## BaWF6 in Fm-3m, No. 225, uniaxial [001] strain of -2%
SevenNet-l3i5 (machine-learned potential) results
atomic volume: 24 Å3/atom

## ordered Hg0.5Zn0.5S in P3m1, No. 156
PET-OMAD-S (machine-learned potential) results
atomic volume: 22 Å3/atom

## Nb3MoSi2Ge2 in Pmm2, No. 25
r2SCAN results
remark: doubtful: it relaxed to a cell whose proportions differ from the given one's by over 8%
computed E_gap: 0.0 eV

## InAl5P4As2 in P3m1, No. 156, cell parameters taken from InAl5P4Sb2
PET-MAD-S 1.6 (machine-learned potential) results
remark: without LO-TO splitting
highest Γ-point phonon frequency: 426 cm-1

## Mg2Pd3Sb in P-3m1, -1.2% biaxial strain in the (0001) plane
vdW-DF results
computed E_gap: 0.0 eV

## SrThF6 in Fm-3m, No. 225
r2SCAN results
remark: without LO-TO splitting
highest Γ-point phonon frequency: 560 cm-1

## lautite (CuAsS)
PBEsol results
softest optical mode frequency at q = 0 (negative if unstable): 43.05 cm-1
lattice thermal conductivity at 300 K, averaged over x, y and z: 9.322 W/m-K
average lattice thermal conductivity of the isotopically pure crystal at 300 K: 9.380 W/m-K

## Ga2Al4P3As3 in P-4m2, No. 115
PET-MAD-S 1.6+D3(BJ) (machine-learned potential) results
remark: without LO-TO splitting
highest Γ-point phonon frequency: 468 cm-1

## LaNiSi in I4_1md, No. 109
PBEsol+DMFT results
maximum long-time d-shell magnetic moment in the paramagnetic phase: 0.068 μB
maximum equal-time d-shell moment: 1.009 μB
quasiparticle mass enhancement: 1.150

## CaFeF6 in R-3, No. 148
PBEsol results
spin polarization P close to the Fermi level: 98.93 %
maximum local spin moment: 3.167 μB

## AlSe in R3m, No. 160
MS2 results
computed minimum direct band gap: 2.852 eV

## InSbSe3 in Cmc21, -3% uniaxial strain along [100]
rVV10 results
computed minimum direct band gap: 0.929 eV
measured: unstrained InSbSe3 (Pnma): band gap = 0.92 eV (optical measurement)

## TeAsCl in P6_3mc, No. 186, +2.4% strain along [1-100], no Poisson relaxation
HSE06+D3 results
computed minimum direct band gap: 1.783 eV
E(ε) − E(0): 3.377 meV atom⁻¹
longitudinal stress in uniaxial tension (+) or compression (−): 1.756 GPa

## CaLa2ZrO6 in R3, No. 146
PBEsol results
reciprocal of the direction-averaged inverse hole effective mass: 2.244 m0
G_H: 55.33 GPa
modulus of elasticity (Hill average): 142.6 GPa
elastic stiffness c11: 236.1 GPa
elastic stiffness c12: 118.3 GPa

## NiSiO3 in R-3
rigid-ion Morse (force field) results
softest optical mode frequency at q = 0 (negative if unstable): 166.8 cm-1

## Al6AsN5 in P31m, No. 157
PBEsol results
bulk elastic modulus: 166 GPa

## Al3NO3 in R-3m
PBEsol results
softest optical mode frequency at q = 0 (negative if unstable): 224.2 cm-1
lattice thermal conductivity at 300 K, averaged over x, y and z: 40.21 W/m-K
κ_lat ⊥ c at 300 K: 38.04 W/m-K
κ_L along the c axis at 300 K: 44.55 W/m-K
average lattice thermal conductivity of the isotopically pure crystal at 300 K: 40.25 W/m-K

## SrSc2SnO6 in R3, No. 146, P = 4 GPa
r2SCAN results
low-frequency dielectric constant: 14

## B2 RuAl in Pm-3m, No. 221, uniaxial [111] strain of -3%
r2SCAN-L results
ρ_0λ within the basal plane: 5.628 10⁻¹⁶ Ω m²
(ρλ)_c: 5.564 10⁻¹⁶ Ω m²
E(ε) − E(0): 13.61 meV atom⁻¹
longitudinal stress in uniaxial tension (+) or compression (−): -11.23 GPa

## ZrPdGe2 in P4/nmm
r2SCAN results
computed E_gap: 0.0 eV

## Zr3ZnAl2 in P4/mmm, No. 123
PBEsol results
computed E_gap: 0.0 eV

## LiBa2AgAs2 in P-6m2, No. 187, cell parameters taken from LiBa2AgP2
r2SCAN results
nearest-neighbor distance averaged over all atoms: 2.866 angstrom
mean distance between the arsenic site and the 3 closest atoms: 2.598 angstrom

## ZrNbSe2Te2 in P2/m, No. 10
rVV10 results
softest optical mode frequency at q = 0 (negative if unstable): 84.87 cm-1

## BaNi2P2 in I4/mmm, +3.6% biaxial strain in the (001) plane, other dimensions held
PBEsol+DMFT results
maximum long-time d-shell magnetic moment in the paramagnetic phase: 0.060 μB
maximum equal-time d-shell moment: 1.011 μB
quasiparticle mass enhancement: 1.194

## ordered Cu3Se1.5S0.5 in R3, No. 146
PBEsol results
electronic density of states near the Fermi level (within about 0.4 eV): 0.655 states/eV per atom
G_H: 22.87 GPa
modulus of elasticity (Hill average): 63.09 GPa
max. Γ phonon freq. (computed cell): 271.7 cm-1
enthalpy of mixing ΔH_mix from the R32 end members Cu3S2 and Cu3Se2: 3.082 meV atom⁻¹
Poisson's ratio (Hill): 0.379

## ZrSb2O6F2 in P-3m1, No. 164
SevenNet-0+D3(BJ) (machine-learned potential) results
bulk elastic modulus: 48 GPa

## ordered Ga0.25Al0.75P0.5As0.5 in Pmm2, No. 25, P = 1.5 GPa
PBEsol results
softest optical mode frequency at q = 0 (negative if unstable): 74.92 cm-1
lattice thermal conductivity at 300 K, averaged over x, y and z: 32.04 W/m-K
average lattice thermal conductivity of the isotopically pure crystal at 300 K: 32.34 W/m-K

## MgZn6Se5Te2 in R3m, No. 160
MACE-MPA-0 (machine-learned potential) results
G_H: 20.28 GPa
modulus of elasticity (Hill average): 53.31 GPa
elastic stiffness c11: 78.82 GPa
elastic stiffness c12: 33.17 GPa
elastic stiffness c13: 27.38 GPa
elastic stiffness c33: 97.43 GPa

## BaNa2Y in P4/mmm, No. 123, cell parameters taken from BaCa2Y
r2SCAN results
remark: without LO-TO splitting
highest Γ-point phonon frequency: 143 cm-1

## LiYS2 in R-3m, No. 166
LDA results
atomic volume: 19 Å3/atom

## TaFe4Pd in F-43m, No. 216
PBEsol results
softest optical mode frequency at q = 0 (negative if unstable): 148.0 cm-1

## SiO2 in P6_322, No. 182
r2SCAN+D3(BJ)-ATM results
computed minimum direct band gap: 6.274 eV
measured: SiO2 (P42/mnm): optical gap = 8.75 eV (single crystal, 290 K, optical absorption threshold)